Computed values

Crystal & Symmetry & System & measured & Theory & Remark & Result \\
\hline
AlBN₂ & P3m1 & - & - & HSE06 hybrid DFT & - & computed band gap 5.46 eV \\
Al₂GeSiO₇ & Cm & (010) facet, 3.9 Å thick layer & - & rigid-ion Morse (force field) & - & E_surf 2.70 J/m² \\
In₂SbBi & - & (11-20)-cut slab, ~7 Å slab cut parallel to the {110} planes of the cubic parent structure & - & rSCAN & - & ionisation energy 4.61 eV \\
SrZrAg₂Ga₂ & Imm2 & - & - & MACE-MPA-0 (machine-learned potential) & - & formation energy -0.28 eV/atom \\
MgO & - & (110) film, about 10 Å thick & - & RPBE & - & ionisation energy 4.48 eV \\
Li₂BaMgP₂O₈ & P-3 & - & - & DFT (PBE) & - & computed band gap 6.04 eV \\
lutetium nickel borocarbide & I4/mmm & (100) facet, 6.9 Å thick layer & - & DFT (PBEsol) & - & E_vac − EF 4.37 eV \\
CoNiGeSi & Pmc2₁ & (010) facet, 11.6 Å thick layer & - & DFT (PBEsol) & - & average nearest-neighbor distance ⟨dNN⟩ 2.268 Å; extent of the slab's atomic coordinates along the surface normal 10.33 Å; minimum interatomic distance 2.221 Å \\
titania-B & - & (100) facet, 5.8 Å thick layer & TiO2 (rutile, P42/mnm): electron affinity = 4 eV (single crystal, vacuum-reduced n-type, derived using Au work function 4.9 eV, Au Schottky barrier height) & DFT (PBEsol) & - & CBM depth below vacuum 4.62 eV \\
MgZnF₄ & P-42₁m & (100) facet, 9.5 Å thick layer & - & PBEsol+D3(BJ) & - & CBM depth below vacuum 4.45 eV \\
Zr₂TeSe₃ & - & 2D sheet & - & PW91 & doubtful & E_vac − EF 5.06 eV \\
TlInGeCl₃I₃ & R3m & - & - & PET-OMat-S (machine-learned potential) & - & V/N 37.5 A^3/atom \\
Cu₂ClBr & Pmc2₁ & (010) facet, 13.2 Å thick layer & - & DFT (PBEsol) & - & CBM depth below vacuum 4.19 eV \\
NbW & Cmmm & (100) facet, 6.5 Å thick layer & - & PET-OMAD-S (machine-learned potential) & - & E_surf 3.38 J/m² \\
MnBi2Te4 & R-3m & - & ordered moment = 4.04 μB (for Mn, 10 K, neutron powder diffraction) & PBE+D3(BJ) & - & maximum spin magnetic moment on a single atom 4.170 μB \\
Hf₂CoNi₃Si₄ & C222 & - & - & r2SCAN meta-GGA & - & cell length a 5.265 Å; b-axis lattice constant 9.584 Å; c lattice constant 5.270 Å; density 8.796 g/cc; average nearest-neighbor distance ⟨dNN⟩ 2.364 Å; average distance from Hf to its 16 nearest neighbors 2.954 Å \\
Pt2GeSi & Pmc21 & (010) surface, 6.0 Å film & - & rev-vdW-DF2 & - & E_surf 1.85 J/m² \\
MgCdZn₂O₄ & Amm2 & - & - & DFT (PBEsol) & doubtful & mean electronic dielectric constant ε∞ 5.314; n∞ (orientational average) 2.305 \\
Heusler MnAu₂Al & - & (110) facet, 9.0 Å thick layer & - & PW91 & - & computed band gap 0.00 eV \\
fcc Ca & Fm-3m & (110) surface, 17.4 Å film & - & DFT (PBEsol) & - & near-Fermi-level density of states (DOS, window half-width ≈ 0.2 eV) 1.368 states/eV per atom \\
Hf₆CN₃ & Pm & - & - & r2SCAN+rVV10 & - & near-Fermi-level density of states (DOS, window half-width ≈ 0.4 eV) 0.376 states/eV per atom \\
K₃ScV₂O₈ & P-3m1 & - & a = 5.764, c = 7.475 Å (293 K, diffraction) & DFT (PBE) & - & density 2.920 g/cc; average nearest-neighbor distance ⟨dNN⟩ 1.969 Å; cell length a 5.830 Å; c lattice constant 7.577 Å; average distance from K to its 7 nearest neighbors 2.955 Å \\
LiSi₂N₃ & Cmc2₁ & - & - & revTPSS & doubtful: it includes the strain energy of another functional's geometry & formation energy -1.21 eV/atom \\
CrCTe & Pmn21 & - & - & AM05 & - & near-Fermi-level density of states (DOS, window half-width ≈ 0.2 eV) 0.362 states/eV per atom; degree of spin polarisation around EF 58.67 %; maximum spin magnetic moment on a single atom 2.229 μB \\
FeB-type HfSi & Pnma & - & - & DFT (PBE) & - & near-Fermi-level density of states (DOS, window half-width ≈ 0.2 eV) 0.215 states/eV per atom \\
bunsenite (nickel monoxide) & - & - & - & DFT (PBE) & - & net magnetic moment μ 0.89 Bohr magnetons per atom \\
SiSn & R3m & P substituting for Si (next to 4 Sn), 6.25% P & - & DFT (PBE) & - & cell length a 4.276 Å; c lattice constant 42.32 Å; average of the 4 shortest interatomic distances from the doping site 2.653 Å; per-atom volume change ΔV/V0 0.121 % \\
PdNiSi₂ & P2₁/m & (001) facet, 5.9 Å thick layer & - & DFT (PBE) & - & near-Fermi-level density of states (DOS, window half-width ≈ 0.2 eV) 0.543 states/eV per atom \\
BN & P-6m2 & sheet, 4 layers & BN (cubic, F-43m): electron affinity = -0.3 eV & PBE0@PBE & doubtful & CBM depth below vacuum 0.63 eV \\
GaAlP₂ & Pmc2₁ & (110) facet, 10.0 Å thick layer & - & PBE+D3 & - & CBM depth below vacuum 3.89 eV \\
GaScAlBN₄ & Aem2 & - & - & rev-vdW-DF2 & doubtful: it includes the strain energy of another functional's geometry & formation energy -1.16 eV/atom \\
hcp yttrium & P6₃/mmc & - & volume = 33.18 Å³/atom (diffraction) & MACE-MPA-0 (machine-learned potential) & - & V/N 32.4 A^3/atom \\